Computed values

Q: What does TM give for ordered Mg0.5Zn0.5O [C2/m] (under uniaxial strain of -3% in the [010] direction)?
A: The theoretical energy gap is 2.26 eV.
Experimentally, Mg0.5Zn0.5O (alloy, P63mc) has a band gap of 4.5 eV (film).

Q: What does SCAN0 give for As4MgO8 [P-1]?
A: The theoretical energy gap is 3.47 eV.

Q: What does PBEsol give for rubidium cesium scandium selenide (RbCsSc2Se4) [P-6m2]?
A: The elastic stiffness constant C13 is 24.86 GPa, the elastic stiffness constant C33 is 86.84 GPa, the elastic stiffness constant C44 is 26.76 GPa, the VRH Poisson's ratio is 0.249, the longitudinal wave speed cL in a polycrystal is 4.026 km s⁻¹ and the aggregate shear-wave velocity VS is 2.329 km s⁻¹.

Task: estimate the HSE06 result for sodium scandium manganese chloride (NaScMnCl6) [P312].
Answer: D_calc 2.443 g/cm^3, average nearest-neighbor distance ⟨dNN⟩ 2.545 Å, a-axis lattice constant 6.490 Å, unit cell dimension c 6.252 Å and average Na-site bond length (6 nearest neighbors) 2.895 Å